Within HSE06@PBE, cubic NaTaO3 [Pm-3m] (at 16 GPa) is found to have a calculated band gap of 4.30 eV. Measurements on NaTaO3 (perovskite, Pnma) at ambient pressure find a band gap of 4.0 eV (approximate). the tungsten molybdenum telluride WMo3Te8 [Pmm2, #25] was studied in LDA, where its calculated band gap equals 0.74 eV. Within PBE+D3, the tin antimonide Sn3Sb4 [P63/m, #176] is found to have a calculated band gap of 0.00 eV. Mo6SbS8 [R-3, #148] was studied in PBEsol, where its calculated band gap equals 0.00 eV. Within PBE, TaNbP2 [P-6m2] is found to have a calculated band gap of 0.00 eV. rutile TiO2 [P42/mnm] (-1% biaxial strain in the (001) plane) was studied in r²SCAN, where its calculated band gap equals 2.22 eV. In the lab, unstrained TiO2 (rutile, P42/mnm) shows a band gap of 3.0 eV. Within HSE06, 1T-hafnium disulphide (biaxially strained by +1% in the (0001) plane, cell otherwise fixed) is found to have a calculated band gap of 1.70 eV. Measurements on HfS2 (P-3m1) find a band gap of 1.96 eV (n-type). Cs4WSO6 [P3, #143] was studied in PBE, where its calculated band gap equals 2.50 eV. the cadmium zinc selenide CdZnSe2 [P3m1, #156] was studied in HSE06, where its calculated band gap equals 1.79 eV. Measurements on CdZnSe2 (alloy, F-43m) find a band gap of 2.1 eV (experimental value quoted from Adachi's 2009 compilation). Within LDA, a sheet of ZnSc2Se4 is found to have a calculated band gap of 0.95 eV. CsCl-type ZrRu was studied in rSCAN, where its calculated band gap equals 0.00 eV. the tantalum vanadium oxide TaVO5 [Cmcm, #63] was studied in PBE0, where its calculated band gap equals 3.01 eV. the tantalum tungsten oxide TaWO5 [Amm2, #38] (+4.5% (100) biaxial strain) was studied in PBE, where its calculated band gap equals 0.00 eV. Sb3AlN3As [P3m1, #156] was studied in r²SCAN, where its calculated band gap equals 0.00 eV. Within PBEsol, WMoRu6 [P-6m2] (-1% biaxial strain in the (0001) plane) is found to have a calculated band gap of 0.00 eV. stannic oxide (SnO2) [P63mc, #186] (+3% (0001) biaxial strain) was studied in GW (G0W0 from PBE), where its calculated band gap equals 1.74 eV. Experiment gives unstrained SnO2 (rutile, P42/mnm) a band gap of 3.59 eV. Within PBEsol, TiSiC2 [P3m1, #156] is found to have a calculated band gap of 0.90 eV. Within mBJ, SnSiSe4 [Fmm2, #42] is found to have a calculated band gap of 1.71 eV. Within WC, VWC2 [Pmm2] (on the lattice of TaWC2) is found to have a calculated band gap of 0.00 eV. Within r²SCAN, SnGeSi10 [Cm, #8] (-1% (100) biaxial strain) is found to have a calculated band gap of 0.64 eV. AlPSe4 [I222] (on the lattice of AlPS4) was studied in rev-vdW-DF2, where its calculated band gap equals 0.62 eV. Within SCAN, beta-SbO2 [C2/c] is found to have a calculated band gap of 2.63 eV. In the lab, SbO2 (phase not stated) shows an optical gap of 2.95 eV (UV spectroscopy). Within PBEsol, calcium chloride (CaCl2) [Fm-3m, #225] (+2% (001) biaxial strain) is found to have a calculated band gap of 4.60 eV. When unstrained CaCl2 (Pnnm) is measured, the band gap is 10.5 eV (single crystal, XPS and quantum yield). Within PBE0@PBE, Si2COS [Cc, #9] is found to have a calculated band gap of 4.49 eV.